Simulation summary

| compound | space group | system | functional | cell volume per atom [Å³/atom] | measured |
|---|---|---|---|---|---|
| Ba3Sc2ZrO9 | P-3m1 | +1.5% biaxial strain in the (11-20) plane | HSEsol+SOC | 14.5 | - |
| hexagonal Zr3CoPtNiAl3 | P-6, #174 | - | r²SCAN | 16.4 | - |
| tetragonal tin lead selenide (Sn4PbSe5) | I4/m, #87 | - | r²SCAN | 27.8 | - |
| hexagonal calcium rhodium gallium germanide (CaRh3GaGe) | P-6m2, #187 | - | r²SCAN | 17.1 | - |
| BaGaSb | P3m1 | - | MS2 | 31.7 | - |
| rhombohedral potassium zinc antimonide (K4ZnSb2) | R-3m, #166 | - | PBEsol | 41.7 | - |
| hexagonal Rh | P6_3/mmc, #194 | -1% biaxial strain in the (0001) plane | LDA | 13.1 | unstrained Rh (Fm-3m): volume 13.75 Å³/atom (diffraction) |
| monoclinic potassium tin zinc telluride (K2SnZn2Te4) | C2/m, #12 | - | r2SCAN+SOC | 33.1 | - |